Cd3Al (No. 187) by PET-OMat-S (machine-learned potential) -> atomic volume 21.5 Å³ per atom
orthorhombic MnAl6 by PBE -> atomic volume 15.3 Å³ per atom
Ru2Ni (No. 12) by PBEsol -> atomic volume 12.5 Å³ per atom
Co6CuAl (P4/mmm) by MACE-MPA-0 (machine-learned potential) -> atomic volume 11.3 Å³ per atom
KAlTi2O6 (No. 25) by SevenNet-0 (machine-learned potential) (remark: doubtful: it relaxed to a cell whose proportions differ from the given one's by over 8%) -> atomic volume 14.7 Å³ per atom
Mn2SnSi (No. 187) by PBEsol -> atomic volume 15.6 Å³ per atom
Al3NPAs (No. 156) by LDA -> atomic volume 17.1 Å³ per atom
ScGe2TaO6 (No. 225), external pressure of 1.5 GPa by PBE -> atomic volume 13.0 Å³ per atom
HfGe3O8 (No. 71) by PBEsol -> atomic volume 10.3 Å³ per atom
Si2TeS3 (No. 5) by PBE -> atomic volume 26.5 Å³ per atom
InAlNSb (No. 160), -1.5% strain applied along the [1-100] axis by PBE -> atomic volume 22.2 Å³ per atom
CuO (P63/mmc) by PET-MAD-S 1.6 (machine-learned potential) -> atomic volume 12.3 Å³ per atom; vs expt.: CuO (C2/c): volume 10.13 Å³/atom (diffraction)
HfTi7Si7Ge (No. 6) by r2SCAN -> atomic volume 15.2 Å³ per atom
SnGeSTe (No. 160), (0001) plane strained biaxially by -2.4% by PBEsol -> atomic volume 24.5 Å³ per atom
MoReS4 (No. 187) by PBE+D3(BJ) -> atomic volume 17.0 Å³ per atom
Ni3Cu (No. 65) by PBE -> atomic volume 11.2 Å³ per atom
GaAl3N4 (No. 8) by PET-MAD-S 1.6 (machine-learned potential) -> atomic volume 10.7 Å³ per atom
Mg2AuCd (No. 225) by LDA -> atomic volume 17.9 Å³ per atom
Nb2Cd3As4 (No. 215) by r2SCAN -> atomic volume 24.3 Å³ per atom
GaYP2 (No. 156) by MACE-MPA-0 (machine-learned potential) -> atomic volume 25.9 Å³ per atom
tetragonal TiH2 by revPBE -> atomic volume 7.3 Å³ per atom; vs expt.: volume 7.25 Å³/atom (diffraction)
Dy2NiAl12 (No. 125) by PBE -> atomic volume 18.7 Å³ per atom
cubic PbTiO3 (No. 221), Pmmm initial structure by SCAN -> atomic volume 12.1 Å³ per atom; vs expt.: PbTiO3 (P4mm): volume 12.62 Å³/atom (298 K, diffraction)
Na (P63/mmc) by PET-MAD-S 1.6 (machine-learned potential) -> atomic volume 37.8 Å³ per atom; vs expt.: volume 37.81 Å³/atom (5 K, diffraction)